First-principles data

| Compound | Space group | Case | Method | Remark | Result | measured |
|---|---|---|---|---|---|---|
| La2 Ni3 Si2 | C2/m, #12 | (100)-oriented surface, 9.5 Å thick film | HISS+SOC | - | density of states within about 0.2 eV of the Fermi level 0.476 states/eV per atom | - |
| Ca2 Ru1 Zn6 | P-3m1, #164 | (0001)-oriented surface, 17.4 Å thick film | DFT (LDA) | doubtful: it includes the strain energy of another functional's geometry | surface energy 1.25 J/m2 | - |
| RbBeF3 | P212121 | (001) surface, 12.5 Å film | SCAN+rVV10 | - | electron affinity 0.49 eV | - |
| Sr2MgZn | - | (110) film, about 14 Å thick (on the ordered crystal's own axes), with Ag for the outermost Zn | DFT-HSE06 | - | calculated band gap 0.00 eV | - |
| N1 Ta1 W1 | P3m1, #156 | - | DFT-r2SCAN | - | lattice constant a 3.032 Å; lattice constant c 4.831 Å; density 16.35 g/cm³; mean distance to the nearest neighbour 2.150 Å; shortest distance between two atoms 2.136 Å | - |
| Cu2GaAlO4 | Pmma | neutral O vacancy (next to 1 Al, 1 Cu and 2 Ga), 32-atom cell | GW (G0W0 from PBE) | - | calculated widest gap near the Fermi level 2.695 eV; calculated gap between filled and empty levels 2.695 eV | undoped CuAl0.5Ga0.5O2 (alloy, R-3m): band gap 2.84 eV (optical absorption) |
| Ca1 Ga2 Sr1 | Amm2, #38 | (110)-oriented surface, 9.1 Å thick film | DFT-r2SCAN | - | calculated band gap 0.00 eV | - |
| MgY2F8 | C2/m | (001) surface, 4.3 Å film | HISS | - | ionization energy 11.85 eV | - |